[MACE-MPA-0+D3(BJ) (machine-learned potential)] GaInSSe (P3m1, no. 156), -1.2% biaxial strain in the (0001) plane: volume per atom = 25.5 Å³ per atom
[DFT (PBE)] lutetium orthotantalate (LuTaO4) (P2/c, no. 13), +3% biaxial strain in the (001) plane: volume per atom = 13.0 Å³ per atom [experiment: unstrained LuTaO4 (P2/c): volume 11.92 Å³/atom (diffraction)]
[RPBE] Al2YInN4 (P-42m, no. 111): volume per atom = 13.9 Å³ per atom
[DFT (PBEsol)] BiZrCaKO6 (F-43m, no. 216): volume per atom = 14.1 Å³ per atom
[PET-OMAD-S (machine-learned potential)] HfSiO4 (Cmmm): volume per atom = 10.1 Å³ per atom [experiment: HfSiO4 (I41/amd): volume 10.73 Å³/atom (diffraction)]
[EAM (force field)] CuZr (Cmcm) (remark: doubtful: it relaxed to a cell whose proportions differ from the given one's by over 8%): volume per atom = 18.2 Å³ per atom
[DFT (PBE)] B2 nickel monoaluminide (Pm-3m, no. 221), +1% uniaxial strain along [110]: volume per atom = 12.2 Å³ per atom [experiment: unstrained NiAl (Pm-3m): volume 11.96 Å³/atom (diffraction)]
[LDA+SOC] bct elemental tin (I4/mmm, no. 139): volume per atom = 25.6 Å³ per atom [experiment: volume 29.51 Å³/atom (diffraction)]
[revPBE] CdY2Se4 (P-6m2, no. 187), at 1.5 GPa: volume per atom = 32.9 Å³ per atom
[DFT-LDA] MoSnCl4 (P2/m, no. 10) (remark: doubtful): volume per atom = 21.2 Å³ per atom
[DFT (PBE)] Ni2NbSc (Pm, no. 6), -1.5% uniaxial strain along [001]: volume per atom = 15.3 Å³ per atom
[SevenNet-0 (machine-learned potential)] HfZrN2 (P-6m2): volume per atom = 12.0 Å³ per atom
[CHGNet 0.3.0 (machine-learned potential)] β-trisilicon tetranitride, started as P63: volume per atom = 10.6 Å³ per atom [experiment: volume 10.40 Å³/atom (295 K, diffraction)]
[PET-OMat-S (machine-learned potential)] SnGe2Te3 (Immm, no. 71): volume per atom = 29.0 Å³ per atom
[DFT (PBEsol)] SiSn (P3m1, no. 156), -1.5% biaxial strain in the (0001) plane: volume per atom = 26.2 Å³ per atom
[PBE+D3(BJ)] MoWSe2Te2 (P21/m, no. 11), +2.25% uniaxial strain along [100]: volume per atom = 22.7 Å³ per atom
[GFN1-xTB (tight binding)] GaAlP2 (R3m): volume per atom = 21.9 Å³ per atom
[PET-OMAD-S+D3(BJ) (machine-learned potential)] 2H-tungsten(IV) selenide (P63/mmc, no. 194), +0.8% biaxial strain in the (0001) plane: volume per atom = 19.1 Å³ per atom [experiment: unstrained WSe2 (P63/mmc): volume 20.26 Å³/atom (diffraction)]
[r2SCAN meta-GGA] VCu3Se2S2 (Cmm2, no. 35): volume per atom = 20.6 Å³ per atom
[r²SCAN+rVV10] Mo3ReTe8 (Pmm2): volume per atom = 25.7 Å³ per atom
[PET-OMat-S (machine-learned potential)] rock-salt TaC (Fm-3m): volume per atom = 11.2 Å³ per atom [experiment: volume 11.04 Å³/atom (diffraction)]
[DFT (PBEsol)] InScN2 (R-3m, no. 166), +1% biaxial strain in the (0001) plane: volume per atom = 12.0 Å³ per atom
[MACE-MPA-0 (machine-learned potential)] VNbN2 (P-6m2, no. 187): volume per atom = 9.9 Å³ per atom
[PET-OMat-S (machine-learned potential)] alpha-NiS (P63/mmc), -1.5% uniaxial strain along [1-100]: volume per atom = 13.3 Å³ per atom [experiment: unstrained NiS (P63/mmc): volume 13.60 Å³/atom (diffraction)]